1. Li6Si2O7 (P-421m): r2SCAN meta-GGA volume 9.5 Å³/atom [experiment: volume = 9.68 Å³/atom (diffraction)]
2. Ru5ZnSi4 (R-3m), (10-17) slab: r2SCAN meta-GGA work function Φ 4.73 eV
3. antifluorite Li2S (Fm-3m): HSE06 hybrid DFT computed minimum direct energy gap 5.40 eV
4. ZrFeCo (Imma): r2SCAN meta-GGA max. atomic moment 2.56 μ_B, magnetic polarization J 0.75 T, spin polarization ratio at the Fermi energy (absolute value) 14 %, energy gain of the FM state over the most stable alternative spin configuration 35 meV per magnetic atom
5. ZrIrAs (Pnma): r2SCAN meta-GGA rigidity modulus 89 GPa, Young's modulus E 233 GPa
6. NdFeRu (Imma), (211) slab: r2SCAN meta-GGA surface energy γ 1.50 J/m^2
7. CaPd3O4 (Pm-3n), (221) slab: r2SCAN meta-GGA surface energy γ 1.62 J/m^2
8. (C6H16O2N2)(HI2O6)(IO3) (P21): r2SCAN+rVV10 volume 9.6 Å³/atom [experiment: volume = 9.99 Å³/atom (293 K, diffraction)]